DFT results

Within DFT-r2SCAN, Na3POS3 (Cmc21) is found to have a volume of 20.2 Å³ per atom. Experimentally, it has a volume of 20.36 Å³/atom (diffraction).
rhombohedral BiClPb2 (No. 166) was studied in r2SCAN+rVV10, where its volume equals 32.0 Å³ per atom.
Within HSE06+D3, orthorhombic BaBiNa (No. 62) is found to have a volume of 33.7 Å³ per atom. Experiment gives BaBiNa (P-62m) a volume of 36.16 Å³/atom (diffraction).
Within DFT-r2SCAN, rhombohedral Ga3P2Si5 (No. 166) is found to have a volume of 20.5 Å³ per atom.
Y2ScRuC4 (Immm) was studied in DFT-r2SCAN, where its volume equals 13.2 Å³ per atom.
triclinic S7Sc2Zr3 (No. 2) was studied in DFT-PBEsol, where its volume equals 19.2 Å³ per atom.
Within DFT-r2SCAN, hexagonal As2Na2TeZn3 (No. 186) is found to have a volume of 23.0 Å³ per atom.
Within DFT-r2SCAN, Na3LuF6 (P21/m) is found to have a volume of 12.4 Å³ per atom.
Within DFT-r2SCAN, orthorhombic HLi4Si2 (No. 65) is found to have a volume of 13.0 Å³ per atom.
Within r2SCAN+rVV10, Cs2YInBr6 (P21/c) is found to have a volume of 38.9 Å³ per atom.
Within DFT-r2SCAN, monoclinic Ga3Y5 (No. 12) is found to have a volume of 26.2 Å³ per atom. Experimentally, Ga3Y5 (P4/ncc) has a volume of 25.85 Å³/atom (diffraction).
Within r2SCAN+D4, YBi2O3Cl3 (P21/m) is found to have a volume of 18.4 Å³ per atom.
rhombohedral HgInNi3S2 (No. 166) was studied in DFT-r2SCAN, where its volume equals 16.3 Å³ per atom.
Within DFT-PBEsol, tetragonal LaMg2Zn2 (No. 139) is found to have a volume of 22.3 Å³ per atom.
Within DFT-HSE06, rhombohedral K2O3PbSn (No. 160) is found to have a volume of 22.3 Å³ per atom.
Within DFT-r2SCAN, trigonal dipotassium hexafluorotitanate (No. 164) is found to have a volume of 14.4 Å³ per atom. In experiments on it, the volume is 14.63 Å³/atom (diffraction).
Within DFT-r2SCAN, Y3Os (Pnma) is found to have a volume of 26.9 Å³ per atom.
Within r2SCAN+D4, ThNCl (P4/nmm) is found to have a volume of 19.3 Å³ per atom.
tetragonal AuPd2Y (No. 123) was studied in DFT-r2SCAN, where its volume equals 17.8 Å³ per atom.
tetragonal silicon(IV) oxide (No. 122) was studied in DFT-r2SCAN, where its volume equals 14.9 Å³ per atom. Experimentally, SiO2 (P3221) has a volume of 12.54 Å³/atom (diffraction).
trigonal LaPo2SnY2 (No. 164) was studied in r2SCAN+rVV10, where its volume equals 32.7 Å³ per atom.
tetragonal AgBi2Y (No. 129) was studied in r2SCAN+rVV10, where its volume equals 25.9 Å³ per atom.
Within r2SCAN+U, CoO2H (Pnnm) is found to have a volume of 6.8 Å³ per atom. In experiments on CoO2H (P63/mmc), the volume is 7.77 Å³/atom (diffraction).
Within DFT-r2SCAN, orthorhombic yttrium sulfofluoride (No. 62) is found to have a volume of 16.8 Å³ per atom. Experimentally, YSF (P63/mmc) has a volume of 19.75 Å³/atom (diffraction).
orthorhombic As4CaZn (No. 22) was studied in DFT-r2SCAN, where its volume equals 25.5 Å³ per atom.
rhombohedral ordered Na0.2Li0.8 (No. 166) was studied in DFT-PBE, where its volume equals 23.6 Å³ per atom.
monoclinic Bi3ClS2Se2 (No. 12) was studied in r2SCAN+D4, where its volume equals 27.3 Å³ per atom.
Within DFT-r2SCAN, CsScF4 (P4/mmm) is found to have a volume of 18.6 Å³ per atom.
Within DFT-r2SCAN, monoclinic AsCl3Ge2Se (No. 6) is found to have a volume of 30.3 Å³ per atom.
Within DFT-r2SCAN, orthorhombic silver(I) perrhenate (No. 63) is found to have a volume of 16.9 Å³ per atom. Measurements on AgReO4 (I41/a) find a volume of 14.18 Å³/atom (297 K, diffraction).
tetragonal Hg2LaPt2 (No. 139) was studied in DFT-r2SCAN, where its volume equals 22.4 Å³ per atom.
Within r2SCAN+rVV10, orthorhombic SbSrTl (No. 62) is found to have a volume of 32.8 Å³ per atom.